Computed values

compound & space group & case & experiment & theory & remark & V/N [Å^3/atom] \\
\hline
scheelite scandium vanadate & - & +1% (001) biaxial strain & unstrained ScVO4 (I41/amd): volume = 11.79 Å³/atom (296 K, diffraction) & HSE06 & - & 10.5 \\
cubic perovskite TlNiF$_{3}$ & No. 221 & +1% (110) biaxial strain & - & HSE06 & - & 14.1 \\
LuI3O9 & P21/c & - & - & CHGNet 0.3.0 (machine-learned potential) & - & 16.0 \\
cadmium titanate (CdTiO$_{3}$) & No. 140 & - & CdTiO3 (Pna21): volume = 11.03 Å³/atom (diffraction) & r2SCAN & - & 11.1 \\
Cu2GaMnSe4 & Aem2 & - & - & PBEsol & not the ground state & 21.4 \\
Li$_{4}$Ba$_{2}$SrCaP$_{4}$ & No. 12 & +0.75% axial strain in the [100] direction & - & HSE06 & - & 22.9 \\
Hf$_{3}$Zr$_{2}$VN$_{6}$ & No. 156 & +2% (0001) biaxial strain & - & r2SCAN+D3(BJ) & - & 11.5 \\
Pd$_{5}$Ag$_{4}$ & No. 12 & - & - & EAM (force field) & - & 15.6 \\
Fe2AlB2 & Cmmm & +2.4% biaxial strain in the (001) plane & unstrained Fe2AlB2 (Cmmm): volume = 9.28 Å³/atom (diffraction) & CHGNet 0.3.0 (machine-learned potential) & - & 9.3 \\
4Hb-TaS2 & P63/mmc & -1.5% uniaxial strain along [1-100] & unstrained TaS2 (Fmm2): volume = 35.06 Å³/atom (diffraction) & r2SCAN+D3(BJ) & - & 19.0 \\
GaAl$_{4}$N$_{2}$P$_{3}$ & No. 119 & +1% axial strain in the [001] direction & - & vdW-DF-cx & - & 16.2 \\
NiPd$_{4}$In & No. 65 & at a pressure of 1.5 GPa & - & HISS & doubtful: it relaxed to a cell whose proportions differ from the given one's by over 8% & 15.1 \\
antimony (Sb) & No. 221 & - & volume = 31.55 Å³/atom (diffraction) & rev-vdW-DF2 & - & 31.1 \\
tetragonal calcium titanate perovskite & - & - & volume = 11.76 Å³/atom (298 K, diffraction) & PBEsol & - & 11.1 \\
SnSiC$_{4}$P$_{8}$ & No. 215 & - & - & r2SCAN & - & 59.7 \\
In$_{3}$Al$_{4}$As$_{4}$Bi$_{3}$ & No. 160 & at a pressure of 2 GPa & - & r2SCAN & - & 28.1 \\
MoMnAs & No. 129 & - & - & r2SCAN+rVV10 & - & 15.4 \\
MgCuZn$_{2}$Se$_{4}$ & No. 121 & +1% axial strain in the [100] direction & - & PET-OMat-S (machine-learned potential) & - & 23.7 \\
CdHg$_{3}$S$_{4}$ & No. 160 & -2.4% axial strain in the [11$\bar{2}$0] direction & - & PBEsol & - & 25.2 \\
Ta2Nb7 & C2/m & at 2 GPa & - & MACE-MPA-0 (machine-learned potential) & - & 18.1 \\
Sb$_{2}$InSn & No. 123 & - & - & PBEsol+D3(BJ)-ATM+SOC & - & 26.8 \\
CsNiO$_{2}$ & No. 63 & ferromagnetic (010) sheets with alternating magnetization & - & r2SCAN & - & 21.8 \\
La4Ni4Ge2AsP & Imm2 & +0.8% uniaxial strain along [010] & - & r2SCAN & - & 20.6 \\
Au$_{3}$NbTe$_{4}$ & No. 44 & - & - & r2SCAN & - & 28.5 \\
As2O3 & R3m & -2% uniaxial strain along [1-100] & unstrained As2O3 (P21/c): volume = 15.30 Å³/atom (diffraction) & HSE06+D3 & - & 18.3 \\
carbon diselenide (CSe$_{2}$) & No. 64 & at a pressure of 2 GPa & - & PET-MAD-S 1.6+D3(BJ) (machine-learned potential) & - & 24.0 \\
Ca$_{2}$ScO$_{3}$F & No. 129 & - & - & WC & - & 13.6 \\
La$_{2}$Mn$_{2}$O$_{5}$ & No. 55 & - & - & PBEsol & - & 12.1 \\
Ta$_{2}$WAl & No. 123 & - & - & LDA & - & 16.2 \\
Ag$_{4}$NiIn$_{3}$ & No. 10 & - & - & PBEsol & - & 17.9 \\
TiCoGe & P-62m & -0.8% uniaxial strain along [0001] & - & SevenNet-0 (machine-learned potential) & - & 13.8 \\
tetragonal Mo5Si3 & I4/mcm & +1.5% uniaxial strain along [110] & unstrained Mo5Si3 (I4/mcm): volume = 14.17 Å³/atom (diffraction) & PBEsol & - & 14.2 \\